Simulation summary

[TASK] In3Al2P5 (I-4m2), +2% biaxial strain in the (001) plane: theoretical smallest direct gap = 2.174 eV; vs measured: In3Al2P5 (alloy, P63mc): band gap 2.23 eV (nanostructure, 300 K, photoluminescence)
[r2SCAN meta-GGA] K2TiF6 (Fm-3m): theoretical energy band gap = 5.6 eV
[r2SCAN meta-GGA] tetragonal zirconia (remark: without LO-TO splitting): ω_max(Γ) = 647 1/cm; vs measured: highest zone-centre phonon 648 cm⁻¹ (tetragonal, powder, Raman spectroscopy)
[DFT-LDA] WPd₂ (Immm), on the lattice of NbPd2: N(E) within ~0.2 eV of EF = 0.572 states/eV per atom, mean Fermi velocity ⟨vF⟩ = 4.856 10⁵ m/s